DFT results

Sc2ZrN3 [Immm], -1% uniaxial strain along [010] by HSE12s -> electronic density of states near the Fermi level (within about 0.2 eV) 0.158 states/eV per atom, ΔE vs. the undeformed cell 1.696 meV atom⁻¹, axial stress under uniaxial loading (tensile positive) -4.830 GPa
Ti2Ag [I4/mmm], +2% uniaxial strain along [100], other dimensions held by r2SCAN meta-GGA -> softest optical mode frequency at q = 0 (negative if unstable) 125.8 cm⁻¹
GeSb2S4 [R-3m], -3% biaxial strain in the (0001) plane, other dimensions held by r²SCAN+rVV10 (remark: without LO-TO splitting) -> ω_max(Γ) 317 cm⁻¹
Ge2SeTe [R-3m] by r2SCAN meta-GGA -> crystallographic density Dx 6.003 g/cm3, average nearest-neighbour interatomic distance 2.884 Å, unit-cell parameter a 4.102 Å, cell length c 40.06 Å, ⟨dNN⟩ (Ge site, 6-fold coordination) 2.899 Å
KNa2Cu3P2 [R-3m] by DFT-LDA -> calculated band gap Eg 0.58 eV
Sc2SiGeTe6 [R3] by MACE-MPA-0+D3(BJ) (machine-learned potential) -> incompressibility 29 GPa
TeO3 [R-3c], -1.5% uniaxial strain along [0001] by PET-OMAD-S (machine-learned potential) -> ΔE vs. the undeformed cell 1.218 meV atom⁻¹, axial stress under uniaxial loading (tensile positive) -2.044 GPa
half-Heusler NbIrGe by PET-OMAD-S (machine-learned potential) -> cell volume per atom 17.7 Å^3/atom [experiment: NbIrGe (Pnma): volume 15.52 Å³/atom (diffraction)]